Simulation summary

compound & space group & system & theory & remark & V/N [A^3/atom] & experiment \\
\hline
Sc2Rh4CuPtB2 & I4/mmm & - & PET-MAD-S 1.6 (machine-learned potential) & - & 13.7 & - \\
RbMgSbCl$_6$ & P312, no. 149 & - & r2SCAN+rVV10 & - & 30.7 & - \\
Sc$_2$CuAuC & P4/mmm, no. 123 & 4 GPa & r2SCAN+rVV10 & - & 15.1 & - \\
Pd$_3$In & Pm$\bar{3}$m, no. 221 & -1.6% uniaxial strain parallel to [110] & r²SCAN & - & 15.9 & - \\
B$_2$NP & I$\bar{4}$2d, no. 122 & (001)-plane biaxial strain: -3.6% & GGA-PBEsol & - & 8.1 & - \\
Sc$_2$TiPd$_3$ & P2/m, no. 10 & - & HSE & - & 17.4 & - \\
sulfur dioxide & P2$_1$2$_1$2$_1$, no. 19 & - & r2SCAN+D3(BJ) & doubtful: two programs disagree under rVV10 & 17.2 & SO2 (Aea2): volume = 18.45 Å³/atom (143 K, diffraction) \\
TaGeP & P4/nmm & - & PET-MAD-S 1.6 (machine-learned potential) & - & 15.9 & - \\
Cd$_5$HgS$_4$Se$_2$ & P$\bar{3}$m1, no. 164 & - & PET-OMAD-S (machine-learned potential) & - & 20.7 & - \\
ScNiCuAl & F$\bar{4}$3m, no. 216 & - & GGA-PBEsol & - & 13.9 & - \\
Ga5Al2P3Sb4 & R3m & +3% biaxial strain in the (0001) plane & HSE12s+SOC & - & 26.3 & - \\
Ca$_3$AgIn$_2$ & P4/mmm, no. 123 & - & GGA-PBEsol & - & 26.3 & - \\
cubic perovskite CsMgCl3 & Pm-3m & at 2 GPa & PET-MAD-S 1.6 (machine-learned potential) & - & 24.8 & - \\
MgCuAs & P6$_3$/mmc, no. 194 & - & vdW-DF3-opt1 & - & 16.9 & MgCuAs (P4/nmm): volume = 16.31 Å³/atom (diffraction) \\
Ga$_2$NP & R3m, no. 160 & - & BEEF-vdW & - & 16.3 & - \\
CaPtGa$_2$Sn & Fmm2, no. 42 & - & r²SCAN & - & 21.3 & - \\